TaNi2Te2 (Pnma) by rVV10 => mean atomic volume 21 Å^3/atom; vs measured: volume = 19.68 Å³/atom (diffraction)